{"formula": "titanyl fluoride", "sg": "P4/mmm", "xc": "HSE06", "theoretical energy gap [eV]": 3.84, "experiment": "TiOF2 (cubic, Pm-3m): band gap = 2.97 eV (powder, UV-Vis diffuse reflectance)"}
{"formula": "La2NiCoO6", "sg": "P2_1/c", "xc": "HSE06", "theoretical energy gap [eV]": 1.23}
{"formula": "HoHP4O12", "sg": "P2_1/c", "xc": "HSE06", "remark": "4f levels left out", "theoretical energy gap [eV]": 7.72}
{"formula": "Sr2Rh3AgSb4", "sg": "P-4m2", "xc": "r²SCAN", "theoretical energy gap [eV]": 0.00}
{"formula": "RbTl2TaCl8", "sg": "P2/m", "xc": "HSE06", "theoretical energy gap [eV]": 2.28}
{"formula": "C12H13NO2", "sg": "P2_1", "xc": "HSE06", "theoretical energy gap [eV]": 5.31}
{"formula": "C32H28CaO14PbS4", "sg": "C2/m", "xc": "HSE06", "theoretical energy gap [eV]": 3.57}
{"formula": "K2TeF6", "sg": "P31c", "xc": "HSE06", "theoretical energy gap [eV]": 6.01}
{"formula": "Au(SeO3)Cl", "sg": "P-1", "xc": "HSE06", "theoretical energy gap [eV]": 2.76}
{"formula": "Sc2RuZn3", "sg": "R-3m", "xc": "r²SCAN", "theoretical energy gap [eV]": 0.00}
{"formula": "NdBO3", "sg": "P-1", "xc": "HSE06", "remark": "4f levels left out", "theoretical energy gap [eV]": 6.79}
{"formula": "NaNbF5", "sg": "C2/c", "xc": "HSE06", "theoretical energy gap [eV]": 2.17}
{"formula": "Tl3PuBr8", "sg": "C222", "xc": "HSE06", "theoretical energy gap [eV]": 0.00}
{"formula": "KPbB5O9", "sg": "P2_1/c", "xc": "HSE06", "theoretical energy gap [eV]": 5.96}
{"formula": "C18H18ClNO", "sg": "P-1", "xc": "HSE06", "theoretical energy gap [eV]": 3.84}
{"formula": "HfCo4Ru", "sg": "F-43m", "xc": "r²SCAN", "theoretical energy gap [eV]": 0.00}